Q: What does SevenNet-0+D3(BJ) (machine-learned potential) give for MgSr2BaGe2O8 in P-3m1, no. 164?
A: The formation energy is -2.6 eV/atom.

Q: What does DFT-PBEsol give for AgCo in P63/mmc, no. 194?
A: The net magnetization is 0.9 μ_B/atom.

When PdO (P42/mmc) is measured, the volume is 12.23 Å³/atom (diffraction).
Task: estimate the DFT-PBEsol result for palladium(II) oxide in F-43m, no. 216.
Answer: cell volume per atom 14 A^3/atom

Task: estimate the DFT-PBEsol result for GaFe3 in Fm-3m, no. 225 (in the Fe3Si lattice) (remark: without LO-TO splitting).
Answer: highest optical phonon frequency at Γ 317 cm⁻¹

Task: estimate the DFT-r2SCAN result for double perovskite OsFeCa2O6 in P21/c, no. 14.
Answer: highest spin moment of any atom 4.020 μB

Q: What does DFT-PBE give for NbZrF6 in Fm-3m, no. 225?
A: The Poisson's ratio (Voigt–Reuss–Hill average) is 0.370.

Task: estimate the DFT-r2SCAN result for Sr2IrSnO6 in P4/mmm (remark: doubtful: it includes the strain energy of another functional's geometry).
Answer: formation energy -2.1 eV/atom

Q: What does DFT-PBE give for potassium hexabromotellurate in Fm-3m, no. 225 (2 GPa)?
A: The m_h* (harmonic average over directions) is 1.415 m0.